Simulation summary

HfMnCoRh (space group F-43m, cubic) by DFT-HSE06 → volume per atom 15.3 Å3/atom
ordered In0.6Ga0.4P0.8As0.2 (space group Imm2, orthorhombic), -1% biaxial strain in the (001) plane by r2SCAN+rVV10 → volume per atom 23.5 Å3/atom
Ga3P2Bi (space group P3m1, trigonal) by DFT-r2SCAN → volume per atom 23.8 Å3/atom
WAlS4 (space group Cmmm) by DFT-r2SCAN → volume per atom 19.0 Å3/atom
KIF6 (space group R-3) by r2SCAN+D3(BJ)-ATM → volume per atom 15.3 Å3/atom
Y3Sc2In2N7 (space group I4/mmm, tetragonal) by r2SCAN+D3(BJ) → volume per atom 13.1 Å3/atom
In5SnSb3Te (space group P1), -3.6% uniaxial strain along [010] by GAM → volume per atom 38.9 Å3/atom
CdSiPAs (space group I2_12_12_1, orthorhombic) by DFT-r2SCAN → volume per atom 22.5 Å3/atom
RuCuNiAl3 (space group P3m1) by PET-OMat-S (machine-learned potential) → volume per atom 13.0 Å3/atom
CoAu2CuSn2 (space group Immm, orthorhombic), -0.75% uniaxial strain along [100] by PET-OMat-S (machine-learned potential) (remark: not the ground state) → volume per atom 18.1 Å3/atom
HgGaAlSeTe3 (space group P1, triclinic) by DFT-HSE06 → volume per atom 31.2 Å3/atom
ordered MgS0.8Se0.2 (space group I4/mmm, tetragonal) by DFT (LDA) → volume per atom 17.4 Å3/atom
ordered In0.25Ga0.75P0.75Sb0.25 (space group R3m, rhombohedral) by DFT-r2SCAN → volume per atom 23.7 Å3/atom
K2AgSb (space group Cmcm), -0.75% uniaxial strain along [100] by PET-OMat-S+D3(BJ) (machine-learned potential) → volume per atom 32.7 Å3/atom [measured: unstrained K2AgSb (C2221): volume 33.97 Å³/atom (diffraction)]
CaLa2Co2 (space group P2/m) by OFR2 → volume per atom 25.9 Å3/atom
ordered Be2Zn0.5Cd0.5Se3 (space group P1, triclinic) by PBEsol+D3(BJ) → volume per atom 18.7 Å3/atom